Simulation summary

Formula; Space group; Method; Calculated energy band gap [eV]; measured
AgHg2AlSe4; I-42m; HSE; 0.99; -
ScCoSi; Pnma; r²SCAN; 0.00; -
LiNbO3-type magnesium titanium trioxide; R3c; HSE; 5.11; MgTiO3 (geikielite, R-3): band gap 3.7 eV
selenious anhydride; P4_2/mbc; HSE; 5.06; -
PdAl2; Fm-3m; revTPSS; 0.00; -
Bi2Zr2O7; Fd-3m; GW (G0W0@r2SCAN); 4.23; Bi2Zr2O7 (defect fluorite, Fm-3m): band gap 2.27 eV (powder, UV-Vis-NIR diffuse reflectance)
Ca2ScSbO6; P21/c; HSE; 5.78; -
AgZn2InTe4; I-4; HSE; 1.34; -
BiInTe; R-3m; r2SCAN+rVV10; 0.00; -
SiNF; Pmn2_1; r2SCAN+rVV10; 5.93; -
Sr2Bi2Se5; P-3m1; GW (G0W0@HSE06); 1.51; -
RbLiO; Pnma; r²SCAN; 3.00; -
CrRh5; Cmmm; r²SCAN; 0.00; -
trigonal V6C5; -; r²SCAN; 0.00; V6C5 (phase not stated): band gap 0 eV (metallic, no gap)
Ruddlesden-Popper Ba2ZrO4; -; HSE; 4.60; -
silicon nitride imide; Cmc2_1; HSE; 6.58; -